Compound; Symmetry; System; Theory; Remark; Result; lab value
LiAlO2; R-3m; -; r²SCAN; -; V/N 9.7 Å³ per atom; LiAlO2 (P41212): volume = 10.43 Å³/atom (345 K, diffraction)
hexagonal La2Zn6Si3; No. 189; -; r²SCAN; -; "shear elastic modulus 62 GPa; Young modulus 151 GPa"; -
orthorhombic PbAl2O4; No. 40; temperature: 300; Boltzmann equation in PET-MAD, on a structure that the potential relaxed and DFT didn't; -; "ratio of coherences' conductivity κC to total lattice thermal conductivity at 300 K (Boltzmann equation, machine-learned force field) 13.95 %; relative weight of the four-phonon channel in the scattering of phonons that carry heat, from MLIP-based Boltzmann transport at 300 K 12.6 %; thermal-conductivity-weighted median phonon mean free path at 300 K from the BTE with a machine-learning interatomic potential 3.6 nm; a-axis lattice thermal conductivity at 300 K (BTE, machine-learned potential) 2.16 W m-1 K-1; MLIP-based phonon thermal conductivity in the b direction at 300 K from Boltzmann transport theory 3.34 W m-1 K-1; lattice thermal conductivity along [001] at 300 K obtained by solving the BTE with MLIP force constants 2.25 W m-1 K-1"; -
monoclinic OsAsSe; No. 14; -; r2SCAN+rVV10; -; compression modulus 163 GPa; -
cubic HfAuSn; No. 216; (110) facet; r²SCAN; -; work function Φ 4.46 eV; -
monoclinic GaRuO4; No. 14; -; r2SCAN, at 300 K with vibrations; -; vibrationally corrected r²SCAN volume at 300 K 10.43 Å³ per atom; -
cubic MnFeNi6; No. 225; -; r²SCAN; -; "volumetric mass density 8.75 g cm⁻³; formation energy with respect to competing phases -1 meV atom⁻¹; E_coh per atom 4.65 eV/atom; DOS at EF 0.44 per eV per atom"; -
CsTi2SbO6; P63; -; r²SCAN; -; "volumetric mass density 4.12 g cm⁻³; formation energy with respect to competing phases 20 meV atom⁻¹; E_coh per atom 5.60 eV/atom"; -
Cs2SmReN4; P21/m; -; r²SCAN; 4f levels left out; theoretical energy gap 2.50 eV; -
monoclinic LaPdAuO4; No. 15; wavelength: 193; HSE06; -; "index of refraction at λ = 193 nm (HSE06) 2.40; birefringence Δn (λ = 193 nm, HSE06 bands) 0.300"; -
orthorhombic KZnInSbAs; No. 62; (101) facet; r2SCAN+rVV10; may be polar; surface energy σ 0.60 J/m^2; -
BaPd3Hf4O12; Im-3; (310) surface; r2SCAN+rVV10; may be polar; surface energy σ 1.66 J/m^2; -
cubic Bi2Co3O9; No. 197; -; Meep, on r2SCAN with the gap of HSE06; -; "wire-grid polarizer extinction ratio at 365 nm 9.3 dB; pass-axis transmittance of the wire grid at 365 nm 79 %"; -
FeSb2; Pnnm; (101) surface; r²SCAN; -; surface energy σ 0.75 J/m^2; -
rhombohedral CuMoO2; No. 166; temperature: 300; Boltzmann equation in r2SCAN+U; without scattering by spins; "isotropically averaged lattice contribution to the thermal conductivity at 300 K (DFT+U, r2SCAN functional) 24.4 W m-1 K-1; smallest principal value of the lattice thermal conductivity tensor at 300 K from the Boltzmann transport equation with r²SCAN+U 19.99 W m-1 K-1; κL,max/κL,min at 300 K from the r²SCAN+U phonon BTE 1.66"; -
orthorhombic Tl2Cd2ZnS4; No. 72; -; r2SCAN+rVV10; -; "volumetric mass density 6.19 g cm⁻³; E_coh per atom 3.01 eV/atom"; -